## α-Sn (Fd3̄m)
AM05 results
remark: without LO-TO splitting
highest optical phonon frequency at Γ: 181 cm-1
expt.: Sn (alpha (diamond cubic), Fd-3m): highest zone-centre phonon = 196.7 cm⁻¹ (film, 300 K, Raman mapping)

## Ge₂SSe (R3̄m)
PET-MAD-S 1.6 (machine-learned potential) results
remark: without LO-TO splitting
highest optical phonon frequency at Γ: 186 cm-1

## Ba₂PbP₂ (barium lead phosphide) (P4̄m2)
MACE-MPA-0 (machine-learned potential) results
remark: without LO-TO splitting
highest optical phonon frequency at Γ: 199 cm-1

## Mg₄CdO₅ (magnesium cadmium oxide) (Immm), at 4 GPa
SevenNet-l3i5+D3(BJ) (machine-learned potential) results
remark: without LO-TO splitting
highest optical phonon frequency at Γ: 635 cm-1

## Na4Fe4PAs3 (Pmm2)
PET-OMat-S (machine-learned potential) results
remark: without LO-TO splitting
highest optical phonon frequency at Γ: 367 cm-1

## LaScY₂O₆ (lanthanum scandium yttrium oxide) (R3)
PBE results
remark: without LO-TO splitting
highest optical phonon frequency at Γ: 569 cm-1

## WN (P63mc), -1.2% biaxial strain in the (0001) plane
PBEsol results
remark: without LO-TO splitting
highest optical phonon frequency at Γ: 737 cm-1

## GaAlAs2 (P3m1)
GFN1-xTB (tight binding) results
remark: without LO-TO splitting
highest optical phonon frequency at Γ: 321 cm-1